WC gives SrZrO3 [P4mm] (at 5 GPa) a computed minimum direct band gap of 3.667 eV.

GW (G0W0 from PBE) gives TiSi2C3 [I-4m2, No. 119] (biaxially strained by +2% in the (001) plane, cell otherwise fixed) a computed minimum direct band gap of 1.373 eV.

PBE0@PBE predicts that In2Ge4O11 [P-1] has a computed minimum direct band gap of 3.628 eV.

revPBE+D3(BJ) predicts that ordered Rb1.5K1.5AuO [P-4m2, No. 115] has a computed minimum direct band gap of 0.272 eV.

DFT-LDA predicts that MgB2HfO6 [R-3] has a computed minimum direct band gap of 5.021 eV.

GW (G0W0 from PBE) predicts that cesium tin lead chloride (Cs2SnPbCl6) [P4/mmm, No. 123] (+2% biaxial strain parallel to (001)) has a computed minimum direct band gap of 2.142 eV.

LAK predicts that strontium titanium tin oxide (Sr2TiSnO6) [P4/mmm, No. 123] has a computed minimum direct band gap of 3.011 eV.

mBJ gives GeSc2SeTe3 [Imm2, No. 44] a computed minimum direct band gap of 0.672 eV.

TASK gives Al3P2As [P3m1, No. 156] (sheared by +1.12% between the [11-20] and [1-100] axes) a computed minimum direct band gap of 3.468 eV.

HSE06@PBE gives a nanosheet of ordered W0.25Mo0.75S2 (uniaxial strain εxx = +1.5%, x ∥ shortest lattice vector) a computed minimum direct band gap of 2.142 eV.

HSE06@PBE gives ordered In0.25Ga0.25Al0.5N [Cm, No. 8] a computed minimum direct band gap of 2.948 eV.

Experimentally, unstrained ZnSnO3 (R-3) has an optical gap of 3.7 eV (at an unstated temperature, by optical absorption). HSE06@PBE gives zinc tin oxide (ZnSnO3) [R32, No. 155] (-2.4% biaxial strain parallel to (0001)) a computed minimum direct band gap of 2.908 eV.